First-principles data

SCAN run on CsCuC2 (P4/mmm, No. 123) finished: ΔEf = 0.2 eV/atom
GGA-PBEsol run on scandium antimonide (P6_3/mmc, No. 194) (remark: doubtful) finished: free-carrier plasma energy in the c direction = 2.280 eV
r2SCAN+D3(BJ)-ATM run on Hf2ZrAu3Ag3Zn3 (Imm2, No. 44) (remark: doubtful: it includes the strain energy of another functional's geometry) finished: ΔEf = -0.3 eV/atom
GGA-PBEsol run on Ba2Ta2Se2OF2 (I4/mmm, No. 139) finished: ΔEf = -2.1 eV/atom
GGA-PBEsol run on Ba3PtN (Pm-3m, No. 221) finished: bulk modulus = 41 GPa
LDA+U run on Mg5HgO6 (P2/m, No. 10) finished: calculated minimum vertical band gap = 1.584 eV
HISS run on Ba2LaRuO6 (R-3, No. 148) (remark: not the ground state; without LO-TO splitting) finished: highest-frequency Γ mode without LO–TO splitting = 793 cm⁻¹
r2SCAN+D4 run on alpha-Bi2O3 (P21/c), +1.6% biaxial strain in the (001) plane finished: calculated minimum vertical band gap = 3.007 eV [measured: unstrained Bi2O3 (β, tetragonal, P-421c): band gap 2.58 eV]
GGA-PBEsol run on TiNb3C2P2 (P3m1, No. 156) (remark: without LO-TO splitting) finished: highest-frequency Γ mode without LO–TO splitting = 636 cm⁻¹
HSE06 run on A15 V3Pb (Pm-3n) finished: V/N = 15 Å³/atom [measured: volume 15.04 Å³/atom (diffraction)]
SCAN+rVV10 run on MnCr2Se4 (P-1), -2% biaxial strain in the (001) plane finished: magnetization M = 0.0 μB/atom
r²SCAN run on ScPtP (P-6m2, No. 187) finished: electronic DOS in a window of about ±0.2 eV centered on the Fermi energy = 0.384 states/eV per atom, ⟨vF⟩ = 5.396 10⁵ m/s
GGA-PBEsol run on MgVCl6 (R-3, No. 148), constrained to the MgCrCl6 lattice finished: calculated energy gap = 0.0 eV
PET-MAD-S 1.6 (machine-learned potential) run on Sc5Nb2O12 (C2/m, No. 12), (100)-plane biaxial strain: -0.5% finished: softest optical mode frequency at q = 0 (negative if unstable) = 106.2 cm⁻¹
GGA-PBEsol run on NiAs-type magnesium telluride (P6_3/mmc, No. 194), (0001)-plane biaxial strain: +1% finished: calculated energy gap = 0.8 eV [measured: unstrained MgTe (phase not stated): band gap 3.49 eV]
r²SCAN run on SnPbSi2O8 (C2/m) finished: bulk modulus = 238 GPa
PET-MAD-S 1.6 (machine-learned potential) run on In2GaAsSb2 (P-4m2, No. 115) finished: c44 = 33.19 GPa, Poisson's ratio (Hill) = 0.282, estimated Vickers hardness (empirical correlation) = 3.719 GPa, longitudinal wave speed cL in a polycrystal = 3.817 km/s, transverse sound velocity vt of the polycrystalline aggregate = 2.103 km/s, ΘD (elastic) = 222.8 K
vdW-DF3-opt1 run on MgLaNO (P4/mmm, No. 123) (remark: without LO-TO splitting) finished: highest-frequency Γ mode without LO–TO splitting = 490 cm⁻¹
GGA-PBEsol run on Ca3Pd2Au (P4/mmm, No. 123) finished: ΔEf = -0.7 eV/atom
GGA-PBEsol run on Ga4BAs5 (I-4m2, No. 119), constrained to the Ga4BP5 lattice finished: softest optical mode frequency at q = 0 (negative if unstable) = 38.46 cm⁻¹
r²SCAN run on Ni3CuPt2 (C2/m, No. 12) finished: density ρ = 13.81 g/cm3, avg. NN distance rNN = 2.572 Å, lattice parameter a = 4.568 Å, b-axis length = 7.913 Å, cell parameter along the c axis = 4.455 Å, conventional-cell β = 109.8 deg
B1WC run on LuSbO4 (P21/c) finished: calculated minimum vertical band gap = 3.607 eV
GGA-PBEsol run on HfTa2MoO6 (R3, No. 146) (remark: doubtful: two programs disagree under PBEsol) finished: magnetization M = 0.1 μB/atom
r2SCAN+D3(BJ) run on BiSb3S4Te2 (Cm) finished: V/N = 28 Å³/atom
GGA-PBEsol run on Mg2CdBN3 (P6_3/mmc, No. 194) finished: softest optical mode frequency at q = 0 (negative if unstable) = 31.21 cm⁻¹
MACE-MPA-0 (machine-learned potential) run on Sc2ZnSnO6 (R3, No. 146), uniaxial [0001] strain of -2% finished: V/N = 12 Å³/atom
LDA run on Ag2ZnGeTe4 (I-4, No. 82) finished: ΔEf = -0.1 eV/atom
PET-MAD-S 1.6 (machine-learned potential) run on InAlPAs (Pmm2, No. 25) finished: directionally averaged lattice thermal conductivity κL at 300 K = 27.70 W m-1 K-1, average lattice thermal conductivity of the isotopically pure crystal at 300 K = 27.78 W m-1 K-1
PET-OMat-S (machine-learned potential) run on TiRu2NiAl2 (Cmmm) (remark: without LO-TO splitting) finished: highest-frequency Γ mode without LO–TO splitting = 348 cm⁻¹
SevenNet-0 (machine-learned potential) run on In2AlGaSe4 (P1, No. 1) finished: ΔEf = -0.6 eV/atom
r2SCAN+rVV10 run on MgCu6In (P-6m2, No. 187) finished: electronic DOS in a window of about ±0.2 eV centered on the Fermi energy = 0.303 states/eV per atom
GGA-PBEsol run on HfVW (P3m1, No. 156) finished: electronic DOS in a window of about ±0.2 eV centered on the Fermi energy = 1.142 states/eV per atom, ⟨vF⟩ = 3.015 10⁵ m/s, arithmetic mean of the Voigt and Reuss shear moduli = 39.51 GPa, Young's modulus E in the Hill approximation = 110.7 GPa, c11 = 229.8 GPa, c12 = 198.6 GPa